DFT results

Compound, Symmetry, Theory, Cell volume per atom [Å3/atom], experiment
Mn3Sn, Pm-3n, r2SCAN, 16.8, Mn3Sn (P63/mmc): volume = 15.77 Å³/atom (diffraction)